Experiment gives Cu2S4SnZn (I-4) a volume of 20.02 Å³/atom (293 K, diffraction). We ran DFT-PBE on Cu2S4SnZn (Pmn21) and found that its volume is 20.5 Å³ per atom.

Measurements on HfN (Fm-3m) find a volume of 11.53 Å³/atom (diffraction). We ran DFT-r2SCAN on rocksalt HfN (Fm-3m) and found that its volume is 11.5 Å³ per atom.

We ran PET-MAD-S 1.6 (machine-learned potential) on AlGa7Sb8 (Pmm2) and found that its volume is 29.0 Å³ per atom.

We ran revPBE on CSi6Sn (R3m) and found that its volume is 19.4 Å³ per atom.

We ran DFT-PBE on HfO6Sr2Zr (C2/m) and found that its volume is 14.1 Å³ per atom.

Experiment gives MgCl2 (P-3m1) a volume of 22.68 Å³/atom (diffraction). When MgCl2 (P42/mnm) is calculated with MACE-MPA-0 (machine-learned potential), the volume is 22.5 Å³ per atom.

As measured, K3As (P63/mmc) has a volume of 36.99 Å³/atom (diffraction). When K3As (P63/mmc) is calculated with DFT-PBEsol, the volume is 36.5 Å³ per atom.

As measured, In2LiRu (Fm-3m) has a volume of 16.69 Å³/atom (diffraction). When In2LiRu (Fm-3m) is calculated with DFT-PBEsol, the volume is 16.6 Å³ per atom.